r²SCAN run on TlGaCl4(210) surface (space group Pnma) finished: surface energy per unit area = 0.08 J/m²
r²SCAN run on In2HfO5(013) surface (space group Pnma) finished: surface energy per unit area = 0.85 J/m²
r²SCANh run on CuZn2AlSe4 (space group I-42m) finished: total magnetic moment per atom = 0.00 μB/atom
r²SCAN+rVV10 run on LaBiO3 (space group R3c) finished: modulus of elasticity in shear = 19 GPa, elastic modulus (E) = 52 GPa
Boltzmann equation in PET-MAD, on a structure that the potential relaxed and DFT didn't run on WTe3O12 (space group P-1), temperature: 300, grain: 20 finished: orientationally averaged lattice thermal conductivity κ_lat with grain-boundary scattering (d = 20 nm, T = 300 K, ML potential, BTE) = 8.57 W m-1 K-1
r²SCAN+rVV10 run on K2SnTe2 (space group Cmc2_1) finished: calculated Eg = 1.39 eV
r²SCAN's bands fitted to HSE06's (with spin-orbit coupling) run on SnGeSe2 (space group Pmc2_1) finished: energy gap Eg of the band structure used, at the HSE06+SOC level = 1.09 eV
GGA-PBEsol run on AlB2-type TaB2 (space group P6/mmm) finished: compression modulus = 320 GPa; vs lab value: bulk modulus 336.3 GPa (AlB2-type hexagonal, powder, equation of state from high-pressure X-ray diffraction)
DD-r²SCANH with spin-orbit coupling run on La2CrO6 (space group C2/c) finished: calculated Eg = 3.92 eV; vs lab value: band gap 2.39 eV (powder, diffuse reflectance absorption edge)
r²SCAN run on Ho6IrO12 (space group R-3) (remark: 4f moments left out; the magnetic order is undecided) finished: total magnetic moment per atom = 0.16 μB/atom
r²SCAN run on CaSnGeO5 (space group C2/c) finished: total magnetic moment per atom = 0.00 μB/atom
r²SCAN+DMFT at 600 K with a fixed double counting, paramagnetic, with an assumed rate for phonons run on L21 Co2MnSn finished: ρ_DMFT(600 K) = 176 uOhm cm